DFT results

Formula  Symmetry  System  lab value  Functional  Remark  Average volume per atom [Å^3/atom]
WSnO5  I4mm, no. 107  at p = 6 GPa  -  MACE-MPA-0 (machine-learned potential)  -  18
SnZr2Hf2S10  P-3m1, no. 164  -  -  PBE+D3(BJ)  -  22
alpha-PbCsBr3  -  -  volume 40.45 Å³/atom (diffraction)  DFT (PBE)  -  44
spinel Sn3N4  Fd-3m, no. 227  -  -  revPBE+D3(BJ)  -  13
SrMgOS  R3m  at 4 GPa  -  DFT (PBE)  -  17
cristobalite-type BPO4  I-4, no. 82  (001) plane strained biaxially by -3%  unstrained BPO4 (I-4): volume 10.38 Å³/atom (diffraction)  PET-OMat-S (machine-learned potential)  -  11
antiperovskite InTi3N  -  +0.75% strain applied along the [110] axis  -  SevenNet-0+D3(BJ) (machine-learned potential)  -  14
Ti4CuLiS8  F-43m, no. 216  +2% strain applied along the [111] axis  -  GFN1-xTB (tight binding)  -  17
MoW4NbC6  P-6m2, no. 187  -  -  PET-MAD-S 1.6 (machine-learned potential)  -  11
Ti2SiGe  Pmma  -  -  PET-MAD-S 1.6 (machine-learned potential)  doubtful: it relaxed to a cell whose proportions differ from the given one's by over 8%  17
ordered Hf0.5Zr0.5GeO4  I-4, no. 82  -1% strain applied along the [110] axis  -  DFT (PBE)  -  11
HfAlPbLaO6  F-43m, no. 216  -  -  DFT (LDA)  -  12
ScHO2  P21/m, no. 11  -  -  r²SCAN+D3(BJ)  -  9
Y2Ti2O3S3  P-4m2  -  -  CHGNet 0.3.0 (machine-learned potential)  -  18
ordered In0.25Ga0.5Al0.25Sb  Pmm2, no. 25  -  -  SevenNet-0 (machine-learned potential)  -  32
SnHfPb2O6  Pmm2, no. 25  -  -  DFT (PBEsol)  -  14
CuAu-ordered Ga2AsSb  P-4m2  -  -  DFT (PBE)  -  27
ordered Nb0.5Ta0.5Si  P4/mmm, no. 123  -  -  DFT (PBEsol)  -  17
PbCP2H5I3  Amm2, no. 38  -  -  DFT (PBE)  -  26
Ti2WHfO8  Cm, no. 8  +1.5% strain applied along the [010] axis  -  MACE-MPA-0 (machine-learned potential)  -  14
ordered In0.75Ga0.25Te  I422, no. 97  at p = 0.5 GPa  -  DFT (r2SCAN)  -  32
Cu  I4/mmm, no. 139  -  Cu (Fm-3m): volume 11.60 Å³/atom (diffraction)  MACE-MPA-0 (machine-learned potential)  -  12
AlSb  F-43m  -  volume 28.86 Å³/atom (diffraction)  PBE+D3(BJ)  -  29
Ta4C3  R3m, no. 160  -  -  MACE-MPA-0 (machine-learned potential)  -  12
HfZrVN3  P3m1  -  -  DFT (r2SCAN)  doubtful  11
AuSbS2  P3m1, no. 156  -  -  PET-MAD-S 1.6 (machine-learned potential)  -  26
InSc6YN8  Cmmm, no. 65  (001) plane strained biaxially by +3%  -  vdW-DF-cx  -  12
elpasolite ScNaCs2Cl6  -  -  -  DFT (PBEsol)  -  28
Ti3LaSi4  Pm, no. 6  (010) plane strained biaxially by -1.2%  -  DFT (LDA)  -  17
HfZrO4  P21/m  -  -  DFT (PBEsol)  -  12
C  R-3m, no. 166  (0001) plane strained biaxially by +1%  unstrained C (Fd-3m): volume 5.67 Å³/atom (293 K, diffraction)  rev-vdW-DF2  -  9
HfSSe  P3m1, no. 156  -  -  DFT (LDA)  -  22